First-principles data

We ran HSE06 with spin-orbit coupling on anti-K2NiF4-type Sr4Sb2O and found that its calculated energy band gap is 1.37 eV.
When KGdF4 in Pnma is calculated with r2SCAN, the calculated energy band gap is 6.27 eV.
When Cd2ZnSe3 in No. 9 is calculated with HSE06, the calculated energy band gap is 1.69 eV. Experiment gives Cd2ZnSe3 (alloy, P63mc) a band gap of 1.99 eV (295 K, photoluminescence).
We ran r2SCAN+rVV10 on wurtzite AlP in P63mc and found that its calculated energy band gap is 2.25 eV. Measurements on AlP (F-43m) find a band gap of 2.45 eV (300 K, indirect absorption edge).
When Na2Hf8(CN2)5N8 in R-3m is calculated with HSE06, the calculated energy band gap is 3.57 eV.
We ran r2SCAN+rVV10 on Sr2CaF6 in No. 164 and found that its calculated energy band gap is 7.39 eV.
We ran HSE06 on KMoS2 in No. 10 and found that its calculated energy band gap is 1.38 eV.
We ran r2SCANh on Sr4SiTeSe in I212121 and found that its calculated energy band gap is 1.56 eV.